Computed values

When As2Te2Se (Immm, No. 71) is calculated with r²SCAN+SOC, the atomic volume is 26.7 Å³ per atom.
We ran PBEsol on PbLaAuSeTe2 (Cmcm, No. 63) and found that its atomic volume is 28.4 Å³ per atom.
When Co3CuAl2 (P4mm, No. 99) is calculated with r2SCAN (remark: doubtful), the atomic volume is 11.7 Å³ per atom.
When Cu2HgGeS2Te2 (C2, No. 5) is calculated with PET-OMat-S (machine-learned potential), the atomic volume is 24.6 Å³ per atom.
When BaLaPd2P2 (P-3m1, No. 164) is calculated with vdW-DF3-opt2, the atomic volume is 22.5 Å³ per atom.
When Mg2Zn2STeSe2 (Pmm2, No. 25) is calculated with PBEsol, the atomic volume is 24.8 Å³ per atom.
Experiment gives NbO (Pm-3m) a volume of 12.44 Å³/atom (diffraction). When NbO (R-3m, No. 166) is calculated with r2SCAN, the atomic volume is 10.9 Å³ per atom.
We ran PBEsol on Mg2OS (Pmmn, No. 59) ((001)-plane biaxial strain: +1.6%) and found that its atomic volume is 14.1 Å³ per atom.